Computed values

Formula; Symmetry; System; Theory; Calculated max. energy gap near EF [eV]; Calculated E_LUMO − E_HOMO [eV]; experiment
cubic yttrium sesquioxide; -; barium-on-yttrium substitution (Ba(Y)) (site 1 of 2), 1 in 16; r2SCAN+rVV10; 4.470; 0.000; undoped Y2O3 (Ia-3): band gap 5.6 eV (approximate)
ZrY2CaO6; #146; lutetium-on-yttrium substitution (Lu(Y)) (site 2 of 2), 1 in 8; HSE12s; 6.498; 6.498; -
SnZrHfS6; -; titanium-on-tin substitution (Ti(Sn)) in a sheet, 1 in 4; PBEsol; 0.623; 0.623; -
triclinic disilver dimolybdate; -; magnesium-on-silver substitution (Mg(Ag)) (5-fold site), 1 in 8; HSE06; 2.523; 0.000; undoped Ag2Mo2O7 (P-1): band gap 2.63 eV (diffuse reflectance)